At the r2SCAN+D4 level, antimony sulphoiodide (SbSI) (Pmmn) shows a volume of 33.5 Å³/atom. As measured, SbSI (Pnma) has a volume of 29.49 Å³/atom (diffraction).
At the hybrid DFT (HSE06) level, Cs4Cu2Cd5Se8 (I222) shows a calculated band gap of 1.78 eV.
According to DFT (r2SCAN), YNi₄B (Imma) has a formation energy of -0.45 eV/atom.
According to r2SCAN+rVV10, Cs₂SiI₆ (Fm3̄m) has a magnetic moment of 0.00 μB/atom.
At the r2SCAN+rVV10 level, RbZn₂(BO₃)Cl₂ (R32) shows a magnetic moment of 0.00 μB/atom.
According to r2SCAN+rVV10, CdFeIn₂Cl₄ (I4̄) has a volume of 25.0 Å³/atom.
According to r2SCANh, CsAgCl₃ (I4/mmm) has a calculated band gap of 0.09 eV.
At the DFT (r2SCAN) level, EuRh₂Be₂ (I4/mmm) shows a bulk modulus of 65 GPa.
According to DD-RSH-CAM with spin-orbit coupling, barium sulphate (BaSO₄) (Pnma) has a calculated excess of the least direct gap over the band gap by DD-RSH-CAM of 0.06 eV.
At the r2SCAN+rVV10 level, Sb₄As₂Te₃ (P3̄m1) shows a formation energy of -0.04 eV/atom.
At the DFT (r2SCAN) level, Ba₂AgWO₆ (I4/m) shows a largest atomic moment of 0.41 μB, a magnetisation of 0.00 T and a lead of parallel spins over the best other order of -8.4 meV per magnetic atom.
At the r2SCAN+rVV10 level, Sb₂SeS₂ (C2) shows a formation energy of -0.28 eV/atom.
According to hybrid DFT (HSE06), lithium metaborate (LiBO₂) (Pca2₁) has a magnetic moment of 0.00 μB/atom.
According to r2SCAN+U, Li₂FeO₃ (C2/c) has a volume of 8.3 Å³/atom.
According to DFT (r2SCAN), Ba₆MnHg₂Ge (P4/nmm) has a density of 5.18 g/cm³, an energy above competing phases of 40 meV/atom, a cohesive energy of 2.44 eV/atom and a states at Fermi level of 0.69 per eV per atom.
According to DFT (r2SCAN), LaGdAu₂ (Fm3̄m) has a formation energy of -0.82 eV/atom.
At the DFT (r2SCAN) level, Ba₃LaFe₄O₁₂ (R3̄) shows a density of 6.57 g/cm³, an energy above competing phases of 28 meV/atom and a cohesive energy of 5.51 eV/atom.
According to DFT (r2SCAN), HfCuSn (P6₃mc) has a shear modulus of 65.9 GPa and a Young's modulus of 166 GPa.
At the r2SCAN+rVV10 level, RbBeVS₄ (I4̄) shows a volume of 23.6 Å³/atom.
At the r2SCAN+rVV10 level, ThScSb (P4/nmm) shows a calculated band gap of 0.00 eV.
According to DFT (r2SCAN), aluminum orthotantalate (AlTaO₄) (C2/m) has a formation energy of -3.21 eV/atom.
According to PBEsol+DMFT at 600 K, K2NiF4-type SRO214 (double counting: following, kelvin: 600) has a magnetic ions' share of the states at the poorer edge of the gap by DMFT, taken as 0 if there is no gap or a wide band sets it of 0.0 %.
At the r2SCAN+U level, Co11VO16 (R-3m) shows a formation energy of -1.41 eV/atom.
At the HSE06, on r2SCAN+rVV10's cells level, CsHoZnSe₃ (Cmcm) (remark: 4f levels left out) shows a HSE06 gap's slope with pressure of -74.7 meV per GPa and a slope of the HSE06 band gap with the logarithm of the volume of 2.13 eV.
At the r2SCAN+rVV10 level, Pa2CoSb4 (P-4m2) shows a magnetic moment of 0.00 μB/atom.
At the DFT (r2SCAN) level, UPtAs (Cc) shows a largest atomic moment of 2.48 μB, a magnetisation of 0.51 T, a size of the spin polarisation at Fermi level of 64 % and a lead of parallel spins over the best other order of 4 meV per magnetic atom.
According to DFT (r2SCAN), Ba₂AuP (P6₃/mmc) has a volume of 37.1 Å³/atom.
According to r2SCAN+rVV10, CsAgCl₂ (Amm2) has a volume of 28.8 Å³/atom. In the lab, CsAgCl2 (Cmcm) shows a volume of 29.84 Å³/atom (diffraction).
According to hybrid DFT (HSE06), Cs₂Sn₂S₅ (I4̄2m) has a calculated band gap of 2.80 eV.
According to r2SCAN+U, with Eu³⁺ and U = 5 eV, Eu(OH)Br₂ (P2₁/m) (U: 5, valence: 3) has a position of the highest filled 4f level by r2SCAN+U of -5.1 eV and a position of the lowest empty 4f level by r2SCAN+U of 0.4 eV.
At the r2SCAN+U level, NiReO₃ (P3̄1c) shows a density of 9.74 g/cm³ and an energy above competing phases of 138 meV/atom.
At the hybrid DFT (HSE06) level, B₄TeSe₅ (P1) shows a calculated least direct gap of 2.39 eV and a calculated band gap with spin-orbit coupling of 2.33 eV.